Simulation summary

PET-OMat-S (machine-learned potential) predicts that Mn5C2 in C2/c has a volume of 9.1 Å^3/atom. As measured, Mn5C2 (C2/c) has a volume of 9.66 Å³/atom (298 K, diffraction).
rVV10 gives α-tetrathiafulvalene (C6H4S4) in P21/c (under 1 GPa) a volume of 12.8 Å^3/atom. In experiments on C6H4S4 (P21/c) at ambient pressure, the volume is 13.85 Å³/atom (98 K, diffraction).
PET-OMat-S (machine-learned potential) predicts that SrPd2AsP3 in Imm2 ((010) in-plane biaxial strain of -1.6%) has a volume of 20.3 Å^3/atom.
r2SCAN gives Cs2PbGe2Te4 in C2/m a volume of 38.0 Å^3/atom.
r2SCAN+SOC predicts that LaPtSn2Si in I4mm has a volume of 22.9 Å^3/atom.
r2SCAN+SOC gives HfNi6Ge6 in P6/mmm ((0001) in-plane biaxial strain of +0.75%) a volume of 13.4 Å^3/atom.
PBEsol predicts that BaAg2SiS3Se in P21 has a volume of 22.9 Å^3/atom.
vdW-DF3-opt1 predicts that BiSbP2Te6 in Cm (-1.5% biaxial strain in the (100) plane) has a volume of 29.4 Å^3/atom.